DFT results

* pyrite-type NiS2 (Pa-3): BLYP isotropic shear modulus 39.0 GPa, polycrystalline elastic modulus E 99.4 GPa, effective isotropic Poisson ratio 0.275, C11 110 GPa, C12 55.3 GPa, C13 55.3 GPa
* antifluorite Mg2Pb: optB86b-vdW isotropic shear modulus 25.1 GPa, polycrystalline elastic modulus E 61.5 GPa, effective isotropic Poisson ratio 0.225, C11 64.8 GPa, C12 23.4 GPa, C13 23.4 GPa [observed: shear modulus = 28.3 GPa, Young's modulus = 68.2 GPa, Poisson's ratio = 0.21, C11 = 71.7 GPa, C12 = 22.1 GPa]
* chalcopyrite AgGaSe2: BEEF-vdW isotropic shear modulus 15.2 GPa, polycrystalline elastic modulus E 41.0 GPa, effective isotropic Poisson ratio 0.348, C11 61.0 GPa, C12 37.8 GPa, C13 38.3 GPa [observed: C11 = 80.1 GPa (inelastic neutron scattering), C12 = 51.6 GPa (inelastic neutron scattering), C13 = 52.6 GPa (inelastic neutron scattering)]
* alpha-Fe2O3 (R-3c): rVV10 isotropic shear modulus 68.2 GPa, polycrystalline elastic modulus E 180 GPa, effective isotropic Poisson ratio 0.322, C11 278 GPa, C12 133 GPa, C13 111 GPa [observed: shear modulus = 92.8 GPa (hematite, 298 K), Young's modulus = 228 GPa (298 K), Poisson's ratio = 0.308 (hematite, polycrystal, 298 K, ultrasonic interferometry), C11 = 355.9 GPa (single crystal, 298 K, ultrasonic)]
* AlB2-type MgB2 (P6/mmm): SCAN isotropic shear modulus 127 GPa, polycrystalline elastic modulus E 300 GPa, effective isotropic Poisson ratio 0.180, C11 452 GPa, C12 56.3 GPa, C13 38.0 GPa [observed: shear modulus = 115.6 GPa (polycrystal, 295 K, resonant ultrasound spectroscopy), Young's modulus = 385 GPa (single crystal, 60 mN load, inclusion grains in sintered sample, nanoindentation), Poisson's ratio = 0.183 (ceramic, resonant ultrasound spectroscopy)]
* rock-salt LiCl: PBE+D3 isotropic shear modulus 26.0 GPa, polycrystalline elastic modulus E 63.3 GPa, effective isotropic Poisson ratio 0.218, C11 68.4 GPa, C12 21.9 GPa, C13 21.9 GPa [observed: shear modulus = 19.3 GPa, Young's modulus = 47.97 GPa (NaCl structure, polycrystal, 298 K, Voigt-Reuss-Hill average of single-crystal constants, from single-crystal elastic constants), Poisson's ratio = 0.245 (298 K), C11 = 48.3 GPa (300 K), C12 = 23.1 GPa (single crystal, 295 K)]
* orthorhombic LaGaO3: revTPSS isotropic shear modulus 82.0 GPa, polycrystalline elastic modulus E 212 GPa, effective isotropic Poisson ratio 0.295, C11 270 GPa, C12 99.2 GPa, C13 117 GPa
* bixbyite Sc2O3: AM05 isotropic shear modulus 83.0 GPa, polycrystalline elastic modulus E 215 GPa, effective isotropic Poisson ratio 0.296, C11 277 GPa, C12 125 GPa, C13 125 GPa [observed: shear modulus = 90.5 GPa (on a polycrystal), Young's modulus = 229 GPa (powder, sonic resonance), Poisson's ratio = 0.288 (polycrystal, 99.8% dense, ultrasonic pulse-echo)]
* hcp Tb: vdW-DF2 isotropic shear modulus 21.5 GPa, polycrystalline elastic modulus E 54.7 GPa, effective isotropic Poisson ratio 0.272, C11 67.2 GPa, C12 22.8 GPa, C13 25.6 GPa [observed: shear modulus = 22.1 GPa (α, close-packed hexagonal, 300 K), Young's modulus = 57.1 GPa (hcp), Poisson's ratio = 0.261, C11 = 67.88 GPa (α, hcp, single crystal, 300 K, adiabatic), C12 = 25 GPa (hexagonal, single crystal, 298 K), C13 = 21.79 GPa (α, close-packed hexagonal, single crystal, 300 K)]
* rock-salt KCl (Fm-3m): r2SCAN0 isotropic shear modulus 10.5 GPa, polycrystalline elastic modulus E 26.6 GPa, effective isotropic Poisson ratio 0.267, C11 45.3 GPa, C12 5.9 GPa, C13 5.9 GPa [observed: shear modulus = 10.2 GPa (polycrystal, 99% dense), Young's modulus = 25 GPa (cubic, 293 K, polycrystal average from single-crystal data), Poisson's ratio = 0.27 (sylvite), C11 = 40.3 GPa (at room temperature, on a single crystal), C12 = 6.6 GPa (rocksalt)]
* spinel-type K2Cd(CN)4: BLYP isotropic shear modulus 3.72 GPa, polycrystalline elastic modulus E 10.2 GPa, effective isotropic Poisson ratio 0.373, C11 19.2 GPa, C12 10.5 GPa, C13 10.5 GPa
* rutile-type MnF2: revPBE+D3 (remark: D3 may have made this false) isotropic shear modulus 25.2 GPa, polycrystalline elastic modulus E 68.8 GPa, effective isotropic Poisson ratio 0.364, C11 94.2 GPa, C12 79.7 GPa, C13 68.8 GPa [observed: shear modulus = 31.65 GPa (rutile, 300 K, Hill average of single-crystal constants, pulse ultrasonic), Poisson's ratio = 0.341 (rutile, 300 K, Hill average of single-crystal constants, pulse ultrasonic), C11 = 100.2 GPa (rutile, single crystal, resonance frequency), C12 = 79.5 GPa (rutile, single crystal, 300 K, ultrasonic velocity), C13 = 70.9 GPa (295 K, average of earlier room-temperature measurements)]
* alpha-MoSi2: LDA isotropic shear modulus 194 GPa, polycrystalline elastic modulus E 454 GPa, effective isotropic Poisson ratio 0.167, C11 428 GPa, C12 126 GPa, C13 100 GPa [observed: shear modulus = 164.8 GPa (tetragonal, about 95% dense, 5.991 g/cc), Young's modulus = 406.9 GPa (ceramic, sintered, about 5% porosity), Poisson's ratio = 0.15 (single crystal, ultrasonic pulse echo at room temperature), C11 = 417 GPa, C12 = 104.2 GPa, C13 = 83.8 GPa]
* NbIr (P4/mmm): HSE06+D3 isotropic shear modulus 131 GPa, polycrystalline elastic modulus E 344 GPa, effective isotropic Poisson ratio 0.319, C11 532 GPa, C12 177 GPa, C13 218 GPa [observed: Young's modulus = 268 GPa (L1_0)]
* Ca3Cr2Si3O12 (Ia-3d): r2SCAN0 isotropic shear modulus 103 GPa, polycrystalline elastic modulus E 257 GPa, effective isotropic Poisson ratio 0.250, C11 331 GPa, C12 90.8 GPa, C13 90.8 GPa [observed: shear modulus = 92 GPa (uvarovite garnet), C11 = 304 GPa (uvarovite, garnet, single crystal, 298 K), C12 = 91 GPa (uvarovite, garnet, single crystal, 298 K)]
* Ti5Si3 (P6_3/mcm): r2SCAN+D4 isotropic shear modulus 104 GPa, polycrystalline elastic modulus E 254 GPa, effective isotropic Poisson ratio 0.218, C11 306 GPa, C12 118 GPa, C13 55.5 GPa [observed: shear modulus = 96 GPa (single crystal, Hill average of elastic constants measured by resonance), Young's modulus = 225 GPa (Mn5Si3 type), Poisson's ratio = 0.22 (hexagonal D88 (Mn5Si3 type), single crystal, derived from measured single-crystal elastic constants), C11 = 285 GPa (hexagonal Ti5Si3, 298 K), C12 = 106 GPa (single crystal, rectangular parallelepiped resonance), C13 = 53 GPa]